## ScZnGa in #194
DFT-r2SCAN results
G: 68.1 GPa
E: 163 GPa

## K4TiSiP4 in #23
DFT-r2SCAN results
E_f: -0.7 eV atom⁻¹

## Fe2VSb3O12 in #109
r²SCAN+U results
G: 104 GPa
E: 268 GPa

## La3BeCrS7 in P63
DFT-r2SCAN results
maximum altermagnetic spin splitting: 0.07 eV
energy of the lowest non-altermagnetic order relative to the lowest altermagnetic order: 0.1 meV per magnetic atom

## Nb3Sn2 in R-3m
DFT-r2SCAN results
crystal density: 8.02 g/cc
formation energy with respect to competing phases: 110 meV/atom
cohesive energy (E_coh): 5.25 eV atom⁻¹
DOS at the Fermi level: 0.81 per eV per atom

## Sc5Al2Si in #63
DFT-PBE results
average volume per atom: 21 Å³ per atom

## DyIr3B2 in P6/mmm
DFT-PBE results
remark: 4f moments left out
net spin moment: 0.0 μB/atom

## Na2NiInF7 in #74
DFT-r2SCAN results
E_f: -2.7 eV atom⁻¹

## RbAuSe2 in P4/mbm
HSEsol results
calculated direct band gap: 2.16 eV
bandgap calculated with spin–orbit coupling (SOC): 1.81 eV
crystal density: 6.28 g/cc
formation energy with respect to competing phases: -34 meV/atom

## TlSbTeSe in #14
DFT-r2SCAN results
crystal density: 6.82 g/cc
formation energy with respect to competing phases: 26 meV/atom
cohesive energy (E_coh): 2.66 eV atom⁻¹

## AsP in Cmc21
r²SCAN+rVV10 results
energy cost of exfoliation per unit area (ΔE_exf): 26.4 meV Å⁻²

## Cs2Mn2O3(SeO3)2 in #160
r²SCAN+U results
E_f: -1.5 eV atom⁻¹

## potassium aluminium hydride (KAlH4) in #88
DFT-PBE results
E_f: -0.2 eV atom⁻¹
experiment: KAlH4 (Pnma): formation enthalpy = -183.7 kJ/mol (single crystal, 298 K)

## ReO2I2 in P4/mmm
r²SCAN+rVV10 results
average volume per atom: 25 Å³ per atom

## EuHfO3 in #62
DFT-HSE06 results
calculated band gap: 2.4 eV

## LaAu2Ga2 in #129, spin-paired calculation
DFT-r2SCAN results
calculated band gap: 0.0 eV

## dibismuth tritelluride (Bi2Te3) in #194, spin-paired calculation
r²SCAN+rVV10 results
average volume per atom: 36 Å³ per atom
experiment: Bi2Te3 (R-3m): volume = 33.87 Å³/atom (diffraction)

## Li3Cr2MoO6 in C2/m
r²SCAN+rVV10 results
remark: the magnetic order is undecided
net spin moment: 0.0 μB/atom

## α-silver antimony disulfide in #15
DFT-HSE06 results
calculated direct band gap: 2.18 eV
experiment: band gap = 1.7 eV (miargyrite)

## cubic elpasolite cesium sodium lanthanum bromide in #225
DFT-HSE06 results
average volume per atom: 40 Å³ per atom

## Li2Zn(CO3)2 in P1
DFT-HSE06 results
net spin moment: 0.0 μB/atom

## AgCrSe2 in R3m
DFT-PBE results
net spin moment: 0.0 μB/atom
experiment: saturation moment per atom = 0.7 μB (hexagonal delafossite-type, polar R3m, single crystal, in a saturating field, pulsed-field magnetization)

## CaFe2SnO6 in #15
DFT-r2SCAN results
net spin moment: 0.0 μB/atom

## Ba2ScPaO6 in #225
DFT-r2SCAN results
net spin moment: 0.0 μB/atom